Computed values

When Ni5Te8 [P-3m1] is calculated with PET-OMat-S (machine-learned potential), the shear modulus (Hill average) is 28.68 GPa, the Young's modulus (Hill average) is 74.23 GPa, the elastic constant C11 is 116.2 GPa, the elastic constant C12 is 45.55 GPa, the elastic constant C13 is 40.72 GPa and the elastic constant C33 is 71.45 GPa.
When SnSi2Ge [Fmm2] is calculated with GFN1-xTB (tight binding), the shear modulus (Hill average) is 22.16 GPa, the Young's modulus (Hill average) is 60.31 GPa, the energy of mixing from SnSi3 and SnGe3 in the Fmm2 structure is -122.3 meV/atom, the Poisson's ratio (Hill average) is 0.361, the Vickers hardness (empirical estimate) is 3.346 GPa and the longitudinal speed of sound in a polycrystal is 5.067 km/s.
When ordered Mg0.5Cd0.5SiAs2 [I-4, no. 82] is calculated with SevenNet-0 (machine-learned potential), the shear modulus (Hill average) is 19.74 GPa, the Young's modulus (Hill average) is 53.31 GPa, the highest zone-centre vibration of the computed cell is 350.3 cm⁻¹, the energy of mixing from CdSiAs2 and MgSiAs2 in the I-42d structure is -4.764 meV/atom, the Poisson's ratio (Hill average) is 0.350 and the longitudinal speed of sound in a polycrystal is 4.537 km/s.
When ordered ThSi0.5Ge0.5 [Pmc21, no. 26] is calculated with PET-MAD-S 1.6 (machine-learned potential), the shear modulus (Hill average) is 46.29 GPa, the Young's modulus (Hill average) is 119.1 GPa, the Poisson's ratio (Hill average) is 0.286, the longitudinal speed of sound in a polycrystal is 3.993 km/s, the transverse speed of sound in a polycrystal is 2.185 km/s and the elastic Debye temperature is 250.8 K.
We ran DFT (PBEsol) on zinc-blende AlSb and found that its shear modulus (Hill average) is 28.78 GPa, its Young's modulus (Hill average) is 73.30 GPa, its elastic constant C11 is 80.52 GPa, its elastic constant C12 is 40.59 GPa, its elastic constant C44 is 36.78 GPa and its Poisson's ratio (Hill average) is 0.273. When AlSb (F-43m) is measured, the shear modulus is 33 GPa (polycrystal, 298 K), the Young's modulus is 83 GPa (polycrystal, 298 K), the C11 is 87.7 GPa (single crystal, 300 K), the C12 is 43.41 GPa (zinc blende, 300 K), the C44 is 40.76 GPa (single crystal, 298 K) and the Poisson's ratio is 0.33 (zincblende).
When ordered CdS0.5Se0.5 [P3m1, no. 156] is calculated with PET-OMat-S+D3(BJ) (machine-learned potential), the shear modulus (Hill average) is 14.56 GPa, the Young's modulus (Hill average) is 40.04 GPa, the elastic constant C11 is 73.43 GPa, the elastic constant C12 is 46.51 GPa, the elastic constant C13 is 39.13 GPa and the elastic constant C33 is 84.35 GPa.
When BVS4 [I-4] is calculated with DFT (PBEsol), the shear modulus (Hill average) is 11.52 GPa, the Young's modulus (Hill average) is 29.75 GPa, the elastic constant C11 is 33.46 GPa, the elastic constant C12 is 7.39 GPa and the elastic constant C13 is 24.48 GPa.
When ordered AlP0.5Sb0.5 [Cm, no. 8] is calculated with SevenNet-l3i5 (machine-learned potential), the shear modulus (Hill average) is 27.64 GPa, the Young's modulus (Hill average) is 71.66 GPa, the elastic constant C11 is 96.98 GPa, the elastic constant C12 is 37.55 GPa, the elastic constant C13 is 39.09 GPa and the elastic constant C33 is 103.1 GPa.
We ran MACE-MPA-0+D3(BJ) (machine-learned potential) on ordered Cd0.5Zn0.5Te0.25Se0.75 [Fmm2, no. 42] and found that its shear modulus (Hill average) is 16.84 GPa, its Young's modulus (Hill average) is 45.53 GPa, its highest zone-centre vibration of the computed cell is 203.1 cm⁻¹, its energy of mixing from CdZnTe2 and CdZnSe2 in the P-4m2 structure is 12.02 meV/atom, its Poisson's ratio (Hill average) is 0.352 and its longitudinal speed of sound in a polycrystal is 3.655 km/s.
We ran PET-MAD-S 1.6+D3(BJ) (machine-learned potential) on Ag2MgGeTeS3 [Cc, no. 9] and found that its shear modulus (Hill average) is 16.09 GPa, its Young's modulus (Hill average) is 43.38 GPa, its highest zone-centre vibration of the computed cell is 390.0 cm⁻¹ and its energy of mixing from Ag2MgGeS4 and Ag2MgGeTe4 in the Ama2 structure is 15.30 meV/atom.
We ran CHGNet 0.3.0 (machine-learned potential) on ilmenite-type LiNbO3 [R-3] and found that its shear modulus (Hill average) is 17.06 GPa, its Young's modulus (Hill average) is 47.10 GPa, its elastic constant C11 is 144.2 GPa, its elastic constant C12 is 76.57 GPa, its elastic constant C13 is 25.05 GPa and its elastic constant C33 is 88.05 GPa. Experimentally, LiNbO3 (R3c) has a shear modulus of 68 GPa and a Young's modulus of 170 GPa.
When ordered LiGeTa0.75Nb0.25O5 [Pm, no. 6] is calculated with SevenNet-l3i5 (machine-learned potential), the shear modulus (Hill average) is 46.58 GPa, the Young's modulus (Hill average) is 120.8 GPa, the highest zone-centre vibration of the computed cell is 914.7 cm⁻¹ and the energy of mixing from LiGeNbO5 and LiGeTaO5 in the Pnma structure is 0.613 meV/atom.
When WMo2Si6 [C222, no. 21] is calculated with DFT (PBEsol), the shear modulus (Hill average) is 159.0 GPa, the Young's modulus (Hill average) is 386.4 GPa, the Poisson's ratio (Hill average) is 0.215, the longitudinal speed of sound in a polycrystal is 7.607 km/s, the transverse speed of sound in a polycrystal is 4.584 km/s and the elastic Debye temperature is 637.4 K.
We ran SevenNet-0 (machine-learned potential) on CoCuSi2 [Pmn21] (remark: doubtful: it relaxed to a cell whose proportions differ from the given one's by over 8%) and found that its shear modulus (Hill average) is 42.15 GPa and its Young's modulus (Hill average) is 115.1 GPa.
We ran PET-OMat-S (machine-learned potential) on ordered Al0.5In1.5GaTe2S2 [Pm, no. 6] and found that its shear modulus (Hill average) is 6.27 GPa, its Young's modulus (Hill average) is 17.76 GPa, its highest zone-centre vibration of the computed cell is 322.2 cm⁻¹, its Poisson's ratio (Hill average) is 0.416, its longitudinal speed of sound in a polycrystal is 2.986 km/s and its transverse speed of sound in a polycrystal is 1.131 km/s.
When MgO [Fm-3m, no. 225] is calculated with CHGNet 0.3.0 (machine-learned potential), the shear modulus (Hill average) is 78.24 GPa, the Young's modulus (Hill average) is 194.7 GPa, the elastic constant C11 is 214.7 GPa, the elastic constant C12 is 82.88 GPa, the elastic constant C44 is 87.74 GPa and the Poisson's ratio (Hill average) is 0.244. As measured, it has a shear modulus of 130.8 GPa, a Young's modulus of 310 GPa (NaCl type, polycrystal), a C11 of 299 GPa (rock salt, single crystal, 300 K, rectangular parallelepiped resonance), a C12 of 95.1 GPa (293 K), a C44 of 151.4 GPa (NaCl type, single crystal) and a Poisson's ratio of 0.18 (295 K, Voigt-Reuss-Hill average of measured elastic constants).
We ran DFT (PBEsol) on Y6Tl2SiC [Fm-3m, no. 225] (remark: doubtful) and found that its shear modulus (Hill average) is 46.92 GPa, its Young's modulus (Hill average) is 113.8 GPa, its Poisson's ratio (Hill average) is 0.213, its longitudinal speed of sound in a polycrystal is 4.540 km/s, its transverse speed of sound in a polycrystal is 2.741 km/s and its elastic Debye temperature is 304.1 K.
We ran DFT (PBE) on AlB3As4 [P-43m, no. 215] and found that its shear modulus (Hill average) is 81.46 GPa, its Young's modulus (Hill average) is 194.3 GPa, its highest zone-centre vibration of the computed cell is 620.9 cm⁻¹, its energy of mixing from BAs and AlAs in the F-43m structure is 209.4 meV/atom, its Poisson's ratio (Hill average) is 0.193 and its Vickers hardness (empirical estimate) is 12.30 GPa.
When Y2Sc3AlN6 [C2/m] is calculated with DFT (PBE), the shear modulus (Hill average) is 120.6 GPa and the Young's modulus (Hill average) is 296.6 GPa.
When RuCuAl4 [I422, no. 97] is calculated with PET-MAD-S 1.6 (machine-learned potential) (remark: doubtful: the cell is unstable against strain in DFT), the shear modulus (Hill average) is 76.12 GPa, the Young's modulus (Hill average) is 184.2 GPa, the elastic constant C11 is 174.5 GPa, the elastic constant C12 is 87.68 GPa, the elastic constant C13 is 43.93 GPa and the elastic constant C33 is 253.1 GPa.
When Mg3ZnF8 [Immm] is calculated with SevenNet-l3i5 (machine-learned potential), the shear modulus (Hill average) is 45.51 GPa, the Young's modulus (Hill average) is 117.0 GPa, the highest zone-centre vibration of the computed cell is 493.0 cm⁻¹, the energy of mixing from MgF2 and ZnF2 in the P42/mnm structure is 1.540 meV/atom, the Poisson's ratio (Hill average) is 0.285 and the longitudinal speed of sound in a polycrystal is 6.599 km/s.
We ran SevenNet-l3i5 (machine-learned potential) on ordered Ba0.5Sr0.5HfO3 [Cmmm, no. 65] and found that its shear modulus (Hill average) is 93.42 GPa, its Young's modulus (Hill average) is 232.9 GPa, its highest zone-centre vibration of the computed cell is 774.5 cm⁻¹, its Poisson's ratio (Hill average) is 0.247, its longitudinal speed of sound in a polycrystal is 5.980 km/s and its transverse speed of sound in a polycrystal is 3.467 km/s.
When Ir3RuSe8 [R-3] is calculated with MACE-MPA-0 (machine-learned potential), the shear modulus (Hill average) is 95.34 GPa, the Young's modulus (Hill average) is 238.2 GPa, the highest zone-centre vibration of the computed cell is 247.5 cm⁻¹, the energy of mixing from RuSe2 and IrSe2 in the Pa-3 structure is -15.96 meV/atom, the Poisson's ratio (Hill average) is 0.249 and the longitudinal speed of sound in a polycrystal is 5.391 km/s.
When CrGaS2Br2 [Pmm2, no. 25] is calculated with rev-vdW-DF2, the shear modulus (Hill average) is 22.00 GPa, the Young's modulus (Hill average) is 52.75 GPa, the largest spin moment on one atom is 2.840 μB and the Poisson's ratio (Hill average) is 0.199.